HLE16 predicts that the S_O defect in tetragonal CsRb2IrO4 (cesium rubidium iridium oxide) (space group I-4m2, No. 119) (1 in 16) has a net magnetic moment of the simulation cell (spin only) of 7.996 μ_B and a max. atomic spin moment ms of 0.892 μ_B.
MACE-MPA-0 (machine-learned potential) predicts that tetragonal Nb-Ru-Pt compound NbRuPt2 (space group P4/mmm, No. 123) has a bulk modulus B of 298 GPa.
DFT (PBEsol) predicts that As substituting for Sb (13-fold site) in Ti2Fe3Sb2 (space group R3m) (1 in 8) has an energy of substitution of -0.5 eV.
HSE06 hybrid DFT predicts that a (010)-oriented surface of monoclinic Ta2NiGe (tantalum nickel germanide) (space group P21/m, No. 11) (7.2 Å film) has a work function Φ of 4.3 eV.
r2SCAN+D3(BJ)-ATM predicts that the (001) surface of YAl3O6 (space group C2/c) (10.2 Å film) has an electron affinity χ of 2.1 eV.
HISS+SOC gives monoclinic Ga3In3PSb5 (space group Cm, No. 8) a theoretical widest gap in the density of states around EF of 0.656 eV and a theoretical highest occupied to lowest unoccupied eigenvalue gap of 0.656 eV.
In experiments on ZnMoO4 (P2/c), the band gap is 3.22 eV (wolframite). HSE06 hybrid DFT gives ZnMoO4 (space group P2/c) a theoretical widest gap in the density of states around EF of 3.741 eV and a theoretical highest occupied to lowest unoccupied eigenvalue gap of 3.741 eV.
mBEEF gives the (101) surface of MoSi2-type Ti2Pd (space group I4/mmm) (8.8 Å film) a density of electronic states g(E) within roughly 0.2 eV on either side of the Fermi level of 1.026 states/eV per atom.
r2SCAN+SOC predicts that the Ge_i^0 defect in monoclinic Ge10SiC (space group Cm, No. 8) (36-atom cell, from the pure elements) (remark: doubtful: it includes the strain energy of another functional's geometry) has a formation energy E_f of 1.0 eV.
MACE-MPA-0 (machine-learned potential) predicts that trigonal CeTi2O6 (cerium titanium oxide) (space group P-31m, No. 162) has a lowest optical phonon frequency at Γ (imaginary shown as negative) of 41.96 1/cm.
HSE06 hybrid DFT gives a (100)-oriented surface of tetragonal Ca-Pd-Cu-Ga compound CaPdCuGa2 (space group I-4m2, No. 119) (6.4 Å film) (remark: doubtful) a density of electronic states g(E) within roughly 0.2 eV on either side of the Fermi level of 0.364 states/eV per atom.
r2SCAN meta-GGA predicts that triclinic AuSb2F12 (space group P-1, No. 2) (remark: doubtful: a missing or small moment may come from starting with too little spin, or none) has a density of electronic states g(E) within roughly 0.4 eV on either side of the Fermi level of 0.181 states/eV per atom.
r2SCAN meta-GGA gives monoclinic Zn2CaRb2SeS3 (space group Cm, No. 8) an electron band mass of 0.29 m_0.
HSE06 hybrid DFT predicts that the (110) surface of Pt5Pd3 (space group P4/mmm) (7.8 Å film) has a density of electronic states g(E) within roughly 0.2 eV on either side of the Fermi level of 0.962 states/eV per atom.
TASK gives tetragonal Al4PAsSb2 (space group I-4, No. 82) a theoretical widest gap in the density of states around EF of 1.993 eV and a theoretical highest occupied to lowest unoccupied eigenvalue gap of 1.993 eV.
rMS-RPBEl gives monoclinic Mn2GeBr6 (space group C2/m, No. 12) (remark: doubtful: differences from other cells or methods may come from unequal k-meshes, smearings or other settings) an electron band mass of 1.62 m_0.
Experiment gives CdS (P63mc) an electron affinity of 4.8 eV (single crystal, photoemission). HSE12s predicts that the (11-20) surface of CdS (space group R3m) (6.2 Å film) has an electron affinity χ of 3.7 eV.
vdW-DF-cx gives the P_O defect in hexagonal silver aluminum oxide (space group P63/mmc, No. 194) (1 in 16) (remark: doubtful: it includes the strain energy of another functional's geometry) an energy of substitution of 6.6 eV.
HSE06 hybrid DFT gives a (10-10)-oriented surface of trigonal Pb6STe5 (space group P-3m1, No. 164) (3.9 Å film) an electron affinity χ of 3.9 eV.
r2SCAN+D3(BJ) gives a (10-10)-oriented surface of hexagonal Ca3CuIn3Si2 (calcium copper indium silicide) (space group P-62m, No. 189) (18.7 Å film) (remark: doubtful: it includes the strain energy of another functional's geometry) a surface energy per unit area of 1.1 J/m^2.
TM gives a (010)-oriented surface of orthorhombic Sr-Mg-In compound SrMg5In2 (space group Immm, No. 71) (13.0 Å film) (remark: doubtful: it includes the strain energy of another functional's geometry) a surface energy per unit area of 0.8 J/m^2.
r2SCAN meta-GGA gives the O_i^0 defect in trigonal Sc2Se (scandium selenide) (space group P-3m1, No. 164) (27-atom cell) a density of electronic states g(E) within roughly 0.4 eV on either side of the Fermi level of 0.924 states/eV per atom.
DFT-LDA gives tetragonal Zr-Co-Ga compound Zr5Co2Ga (space group I4/mcm, No. 140) a density of electronic states g(E) within roughly 0.4 eV on either side of the Fermi level of 1.184 states/eV per atom.
When Si0.5Ge0.5 (alloy, amorphous) is measured, the optical gap is 1.43 eV (film, hydrogenated a-Si,Ge:H, about 50 at.% Ge, magnetron sputtered, Tauc plot). HSE06 hybrid DFT gives the As_Ge defect (next to 1 Ge and 3 Si) in monoclinic SiGe (space group P21/m, No. 11) (12.5% As) a theoretical widest gap in the density of states around EF of 0.837 eV and a theoretical highest occupied to lowest unoccupied eigenvalue gap of 0.000 eV.
MS-B86bl predicts that a (11-20)-oriented surface of trigonal KAsSeO6 (space group P312, No. 149) (9.7 Å film) has an electron affinity χ of 4.2 eV.
r2SCAN+rVV10 gives orthorhombic Al2Co6Rh6NbTa (space group Imm2, No. 44) a density of electronic states g(E) within roughly 0.4 eV on either side of the Fermi level of 0.952 states/eV per atom and a mixing energy relative to TaRh3Co3Al and NbRh3Co3Al in the Amm2 structure of 0.066 meV atom⁻¹.
BEEF-vdW predicts that C substituting for B in LaNi4B (space group P6/mmm) (1 in 6) (remark: doubtful: it includes the strain energy of another functional's geometry) has an energy of substitution of 1.2 eV.
r2SCAN+SOC gives orthorhombic Cd2Sn4Te5S (space group Cmmm, No. 65) a ΔHf of -0.3 eV per atom.
SevenNet-l3i5 (machine-learned potential) predicts that a neutral Ti vacancy in Sr2TiTaO6 (space group Fm-3m) (40-atom cell, from the pure elements) has a formation energy E_f of 4.3 eV.
r2SCAN+rVV10 predicts that the Zr_Al^0 defect (site 1 of 2) in rhombohedral PbAl2ZrO6 (lead aluminum zirconium oxide) (space group R3, No. 146) (70-atom cell, from the pure elements) has a formation energy E_f of 0.9 eV.
DFT-LDA predicts that the (001) surface of SrZnF4 (space group I41/a) (11.6 Å film) has an electron affinity χ of 3.6 eV.
OFR2 predicts that monoclinic Co-Pt-Ni-Al compound CoPtNi3Al3 (space group Pm, No. 6) has a density of electronic states g(E) within roughly 0.4 eV on either side of the Fermi level of 0.618 states/eV per atom.